In2AlP2As (space group P3m1) by RS-DDH -> theoretical band-gap energy 1.58 eV
LaHfPd2 (space group P4/mmm) by DFT-PBEsol (remark: doubtful) -> average v_F 3.986 10⁵ m/s
ScSb2 (space group I4/mcm) by MACE-MPA-0 (machine-learned potential) -> lowest optical phonon frequency at Γ (imaginary shown as negative) 38.31 cm-1
chalcopyrite cadmium tin arsenide, (110)-plane biaxial strain: +1.6%, cell clamped out of plane by DFT (LDA) -> lowest optical phonon frequency at Γ (imaginary shown as negative) 47.50 cm-1
Na4H2O2BrCl (space group Pm), uniaxial [010] strain of -2% by DFT-r2SCAN -> lowest optical phonon frequency at Γ (imaginary shown as negative) 66.04 cm-1
KAg2Cl3 (space group Immm) by SevenNet-l3i5 (machine-learned potential) -> lowest optical phonon frequency at Γ (imaginary shown as negative) -27.78 cm-1
Ag2HgGeS2Te2 (space group Fmm2) by DFT-PBEsol -> atomic volume 26.7 Å3/atom
β-dichromium nitride (space group P-31m) by DFT-r2SCAN (remark: without LO-TO splitting) -> highest optical phonon frequency at Γ 671 cm-1
Ti3TaAl2C2 (space group P3m1) by PET-OMat-S (machine-learned potential) -> atomic volume 14.1 Å3/atom
SnSi2Ge3 (space group I-4m2), -2% uniaxial strain along [001] by r2SCAN-L -> atomic volume 23.5 Å3/atom
KSr2InBr6 (space group R3) by DFT-PBEsol (remark: without LO-TO splitting) -> highest optical phonon frequency at Γ 147 cm-1
Sn3SSe5 (space group R3) by rVV10 -> elastic modulus C33 32.69 GPa, elastic modulus C44 9.07 GPa, Poisson's ratio ν_H in the Hill approximation 0.288
Sr2Ge4Sb3As (space group Cm), at the lattice parameters of Sr2Sn4Sb3As by N12-SX -> theoretical band-gap energy 0.23 eV
rock-salt CdS (space group Fm-3m), -1% uniaxial strain along [111] by DFT-r2SCAN -> atomic volume 20.3 Å3/atom; vs lab value: unstrained CdS (F-43m): volume 24.81 Å³/atom (diffraction)
ZnPd2In (space group Fm-3m) by BEEF-vdW -> lowest optical phonon frequency at Γ (imaginary shown as negative) 104.3 cm-1
SrCuSn3 (space group I4mm) by DFT-r2SCAN -> electrical resistivity at 300 K 19.8 micro-ohm cm